Calculated properties

r2SCAN predicts that a (0 0 1) slab of Ti<sub>4</sub>N<sub>5</sub> (space group I4/m) has a NH<sub>3</sub> adsorption energy ΔE<sub>ads</sub> in the molecular state from r2SCAN of -0.84 eV.

r2SCAN+DMFT at 600 K with a fixed double counting gives Fe<sub>3</sub>Zn<sub>2</sub>B (space group P4<sub>1</sub>32) (double counting: fixed, kelvin: 600) a magnetic-ion share of the DMFT DOS at the gap edge where that share is smaller (0 if gapless or if a wide band sets the gap) of 0.00 %.

revTPSS predicts that ordered Ga<sub>0.5</sub>Al<sub>0.5</sub> (space group P4/nmm) has a net magnetization of 0.00 μ_B/atom.

r2SCAN+U gives Cu3Ge2Ta2O12 (space group Pn-3) a crystal density of 7.48 g/cc and an energy relative to the most stable decomposition products of 21 meV/atom.

Experimentally, TiCo (Pm-3m) has a bulk modulus of 154 GPa. r2SCAN gives B2 TiCo (space group Pm-3m) a bulk modulus B<sub>0</sub> of 161 GPa.

r2SCAN gives the (0001) surface of corundum-type Mg4Ta2O9 (space group P-3c1) a semilocal ionisation potential IP = E<sub>vac</sub> − E<sub>V</sub> of 5.71 eV and an electron affinity E<sub>ea</sub> calculated with a semilocal XC functional of 0.86 eV.

r2SCAN+rVV10 gives TlSc13Te20 (space group C2/m) a crystal density of 5.19 g/cc, an energy relative to the most stable decomposition products of 43 meV/atom and a cohesive energy of 4.51 eV/atom.

a hybrid's calculation of manganese's light (HSE06 ΔSCF on r2SCAN+U's structure, scaled to measurement) predicts that CaGa<sub>2</sub>O<sub>4</sub> (space group Pna2<sub>1</sub>) has a Mn²⁺ photoluminescence (PL) energy of 2.23 eV.

In experiments on Re2C (P63/mmc), the bulk modulus is 375 GPa (single crystal, single-crystal XRD under compression). r2SCAN predicts that Re2C (space group P63/mmc) has a bulk modulus B<sub>0</sub> of 425 GPa.

r2SCAN predicts that Mg2As2O7 (space group C2/c) has a G-modulus of 53 GPa and a Young modulus of 137 GPa.

r2SCAN+U gives a (1 0 0) slab of Ni<sub>2</sub>SiO<sub>4</sub> (space group Fd-3m) (remark: may be polar) a surface formation energy of 2.41 J/m2.

r2SCAN+rVV10 predicts that the (10-1) surface of K2Ge2SiO7 (space group P21) has a surface formation energy of 0.85 J/m2.

r2SCANh predicts that Mg<sub>23</sub>SnN<sub>16</sub> (space group P1) has a calculated band gap of 0.96 eV.

r2SCAN gives NiPb<sub>3</sub> (space group Pnma) a formation energy from the elements of 0.12 eV/atom.

PBEsol gives Cu8TiTe4I4 (space group F-43m) a net magnetization of 0.00 μ_B/atom.

r2SCAN+rVV10 predicts that a (10-10) slab of Ra<sub>2</sub>P<sub>2</sub>S<sub>6</sub> (space group P31m) has a surface formation energy of 0.62 J/m2.

HSE06 gives La<sub>2</sub>Gd<sub>4</sub>O<sub>9</sub> (space group C2/m) a volume of 15.3 A^3/atom.

r2SCAN gives Sr<sub>4</sub>Zn<sub>3</sub>Al<sub>3</sub>Si<sub>17</sub> (space group R3c) a formation energy from the elements of -0.17 eV/atom.

r2SCAN+rVV10 predicts that Ca<sub>3</sub>Mg<sub>2</sub>RuO<sub>3</sub> (space group P4/mmm) has a crystal density of 4.00 g/cc, a cohesive energy of 4.95 eV/atom and an electronic DOS g(E<sub>F</sub>) of 0.27 per eV per atom.

r2SCAN with independent particles and r2SCANh's gap, where absorption reaches 1 per μm gives Cd<sub>27</sub>Be<sub>6</sub>Ga<sub>2</sub>S<sub>35</sub> (space group P1) (gap: own, wavelength: 589, thickness: 500) (remark: by direct transitions alone, 0.18 eV above the indirect gap) an optical absorption edge taken at α = 1 μm⁻¹ of 1.14 eV.

HSE06 gives Na<sub>7</sub>Ga<sub>9</sub>S<sub>16</sub> (space group P1) a calculated band gap of 3.02 eV.

HSE06 predicts that MgCdSn<sub>2</sub>As<sub>4</sub> (space group I-4) has a calculated E<sub>g</sub> (direct) of 0.84 eV.

r2SCAN+rVV10 predicts that ordered In<sub>0.875</sub>Al<sub>0.125</sub>As (space group P3m1) has a formation energy from the elements of -0.38 eV/atom.

r2SCAN gives Nb<sub>2</sub>Mo<sub>3</sub>O<sub>14</sub> (space group Imm2) an optical dielectric constant calculated with r2SCAN of 5.20.